DFT results

compound  space group  system  expt.  method  remark  result
monoclinic BaAl$_{4}$Se$_{7}$  No. 7  -  volume 25.32 Å³/atom (93 K, diffraction)  HSEsol  -  volume 25.9 Å³/atom
orthorhombic ordered K$_{2}$AgIn$_{0.25}$Al$_{0.75}$As$_{2}$  No. 16  -  -  DD-r2SCANH with spin-orbit coupling  -  theoretical band gap 1.56 eV
orthorhombic H$_{12}$B$_{3}$P$_{2}$N  No. 38  -  -  r2SCAN+rVV10  -  density 1.26 g/cm³; energy above competing phases 35 meV/atom; cohesive energy 3.50 eV/atom
IrTe3  Im-3  (110) surface  -  r2SCAN+rVV10  -  work function 4.41 eV
monoclinic RhH$_{3}$  No. 12  -  -  r2SCAN+rVV10  -  net moment 0.00 μB/atom
half-Heusler ZrPtSn  -  temperature: 900, bands: hse06, carriers: holes, doping: 19  -  strained cells' levels (r2SCAN, without spin-orbit coupling)  -  holes' deformation potential 2.0 eV
MgPt  P4/mmm  spin-orbit: if heavy  -  the Boltzmann equation for a metal (r2SCAN, scaled by Ziman's formula, with PBEsol's spin-orbit correction)  -  phonon-limited resistivity at 77 K by Ziman's formula in r2SCAN, with any correction for spin-orbit coupling 0.58 μΩ cm
MoBO3  R-3c  temperature: 300  -  Boltzmann equation in r2SCAN  without scattering by spins  mean lattice thermal conductivity in r2SCAN at 300 K 33.0 W/(m K); lattice thermal conductivity in its worst direction at 300 K by the Boltzmann equation in r2SCAN 30.62 W/(m K); ratio of the best direction's lattice thermal conductivity to the worst's at 300 K by the Boltzmann equation in r2SCAN 1.12
triclinic SbAs$_{9}$Cl$_{26}$  No. 2  -  -  HSE  -  theoretical band gap 2.13 eV
orthorhombic Cu$_{2}$BeO$_{3}$  No. 59  -  -  r2SCAN+U+rVV10  -  bulk modulus 123 GPa
Mn3CoPd2  P-3m1  -  -  G0W0@PBEsol  -  lifetime of electrons at 2 eV by G0W0 from PBEsol 3.7 fs; inelastic mean free path of electrons at 2 eV by G0W0 from PBEsol 1.4 nm; inelastic mean free path of electrons at 5 eV by G0W0 from PBEsol 0.8 nm; lifetime of holes at 2 eV by G0W0 from PBEsol 3.9 fs; inelastic mean free path of holes at 2 eV by G0W0 from PBEsol 0.7 nm; ratio of majority to minority electrons' paths at 2 eV by G0W0 from PBEsol 17.2
monoclinic Hf$_{2}$Zr$_{3}$AlSi$_{2}$N  No. 15  -  -  r²SCAN  -  phonon-limited resistivity at 300 K 105.9 μΩ cm
hexagonal Mg$_{13}$GeO$_{12}$  No. 194  -  -  r²SCAN  -  width of the clear window above the lowest plasmon 0.10 eV; width of the hyperbolic range of photon energy 1.34 eV; chroma C* 36; lightness L* 54; redness a* -4; yellowness b* 36
rhombohedral La$_{5}$CuGeS$_{4}$  No. 160  -  -  r²SCAN  -  theoretical band gap 0.00 eV
Rh2PdSi  Pnma  -  -  r²SCAN  -  density 10.31 g/cm³; energy above competing phases 54 meV/atom; cohesive energy 5.43 eV/atom; states at Fermi level 0.66 per eV per atom
tetragonal In$_{4}$SnTe$_{4}$  No. 82  -  -  r2SCAN+rVV10  -  net moment 0.00 μB/atom
tetragonal Ag$_{2}$HgSiTe$_{4}$  No. 121  -  -  r2SCANh  -  energy of formation -0.17 eV/atom
hexagonal SrIn$_{2}$As$_{2}$  No. 194  -  -  r²SCAN  -  bulk modulus 50 GPa
InGa2P3  I-4m2  -  -  r2SCAN+rVV10  -  net moment 0.00 μB/atom
trigonal Ag$_{2}$RhIrS$_{4}$  No. 164  (10$\bar{1}$1) face  -  r²SCAN  may be polar  surface energy 0.86 J/m2
tetragonal Ti$_{4}$O$_{3}$NF$_{4}$  No. 123  -  -  r²SCAN  -  energy of formation -3.22 eV/atom
orthorhombic CdIn$_{3}$AsSe$_{4}$  No. 20  -  -  r2SCAN+rVV10  -  bulk modulus 37 GPa
cubic TlS (thallium monosulfide)  No. 225  start: r²SCAN  -  G0W0@r2SCAN  -  lifetime of electrons at 2 eV by G0W0 6.3 fs; inelastic mean free path of electrons at 2 eV by G0W0 3.5 nm; lifetime of holes at 2 eV by G0W0 6.0 fs; inelastic mean free path of holes at 2 eV by G0W0 3.7 nm; inelastic mean free path of electrons at 5 eV by G0W0 2.1 nm
triclinic Ba$_{8}$Fe$_{7}$GaSi$_{4}$O$_{28}$  No. 1  -  -  r2SCAN+U  the magnetic order is undecided  net moment 0.10 μB/atom